LaScTa2O8 in C2 by r2SCAN meta-GGA => electron band mass 1.48 m₀
W3Al2 in P4/mbm, on the lattice of Ta3Al2 by optB88-vdW => density of electronic states g(E) within roughly 0.2 eV on either side of the Fermi level 0.775 states/eV per atom
Mg2BeHgZn2Te6 in C2, +4.5% [100]/[010] shear strain by PET-OMat-S (machine-learned potential) => strain energy Es 4.570 meV/atom, shearing stress 1.035 GPa
BaRhCoSb2 in I-4m2 by HSE06 hybrid DFT => C13 37.42 GPa, C33 70.09 GPa, C44 37.26 GPa, largest local spin magnetic moment μ_spin 1.952 Bohr magnetons, Poisson's ratio (Hill) 0.254, polycrystalline longitudinal sound velocity 3.731 km s⁻¹
Ba2Nb2O7 in C2/m by vdW-DF-cx (remark: doubtful: it includes the strain energy of another functional's geometry) => formation energy -3.10 eV atom⁻¹
HgSc4As4Se in R3m, +1.5% uniaxial strain parallel to [11-20] by DFT (PBEsol) => average volume per atom 27.8 Å3/atom
AuZn5 in P-62m by BEEF-vdW => average volume per atom 15.8 Å3/atom
AgSn in Pmma by DFT (PBEsol) => ρ 8.901 g cm⁻³, nearest-neighbor distance averaged over all atoms 2.971 Å, a 5.126 Å, unit cell dimension b 3.207 Å, lattice constant c 5.143 Å, avg. NN distance at the Sn site (12 neighbors) 3.118 Å
Cd4SSeTe2 in I-42m, on the lattice of Hg4SSeTe2 by r²SCAN+D3(BJ)-ATM => calculated minimum vertical band gap 0.934 eV
hexagonal diamond Si, +0.75% equibiaxial strain in (0001) by r2SCAN meta-GGA (remark: without LO-TO splitting) => highest Γ-point phonon frequency 510 1/cm [expt.: unstrained Si (4-layer polytype, P63/mmc): highest zone-centre phonon = 516 cm⁻¹ (powder, Raman at room temperature)]
ordered Sn0.6Ge0.4S2 in P-3m1, -1.6% equibiaxial strain in (0001) by r²SCAN+rVV10 => a 3.508 Å, lattice constant c 30.02 Å, ρ 4.267 g cm⁻³, nearest-neighbor distance averaged over all atoms 2.493 Å, shortest bond length from S to its first coordination sphere 2.438 Å, maximum first-shell S–neighbour separation r_max 2.530 Å
Mo2RhCo in Pmmm by r2SCAN meta-GGA => density of electronic states g(E) within roughly 0.2 eV on either side of the Fermi level 0.571 states/eV per atom, mean Fermi speed 5.223 10⁵ m/s
ordered LaHf0.5Zr0.5Ge in C2/m by r²SCAN+SOC => density of electronic states g(E) within roughly 0.4 eV on either side of the Fermi level 1.173 states/eV per atom
BaMgSe2 in P4/mmm by r2SCAN meta-GGA => ρ 4.410 g cm⁻³, nearest-neighbor distance averaged over all atoms 3.103 Å, average distance from Mg to its 6 nearest neighbors 3.110 Å, average distance from Ba to its 6 nearest neighbors 3.110 Å
Fr4AuBr3 in Cmmm by optB88-vdW => average volume per atom 49.7 Å3/atom
Ru4CuAl5 in P-6m2 by r2SCAN meta-GGA => basal-plane ρe-ph at 300 K 19.41 μΩ cm, ρph(300 K) along c 4.715 μΩ cm, electron-phonon coupling parameter 0.313, mean free path of electrons at 300 K 11.63 nm
Ca4AuCu in I422, +2% equibiaxial strain in (001) by vdW-DF3-opt2 => average volume per atom 28.7 Å3/atom
NaCu4P3 in R-3m by r²SCAN+D3(BJ)-ATM => formation energy -0.16 eV atom⁻¹
L12 NbRu3 in Pm-3m by DFT (PBEsol) => lowest optical-branch frequency at the BZ center (negative for an imaginary mode) 141.9 1/cm
Hf2Se in P6_3/mmc by DFT (PBEsol) (remark: without LO-TO splitting) => highest Γ-point phonon frequency 217 1/cm
Bi3O4Br in P4/mmm by DFT (PBEsol) => Debye temperature ΘD from the average sound velocity 250.4 K
rock-salt TiC in Fm-3m, -0.75% uniaxial strain parallel to [001] by GFN1-xTB (tight binding) => average volume per atom 9.8 Å3/atom [expt.: unstrained TiC (Fm-3m): volume = 10.13 Å³/atom (diffraction)]
NbSi2 in Cmcm by HSE06 hybrid DFT => average volume per atom 14.8 Å3/atom [expt.: NbSi2 (P6222): volume = 14.60 Å³/atom (diffraction)]
Ag2Pd3Sn2 in R3m, on the lattice of Mg2Pd3Sn2 by r2SCAN meta-GGA => density of electronic states g(E) within roughly 0.2 eV on either side of the Fermi level 0.300 states/eV per atom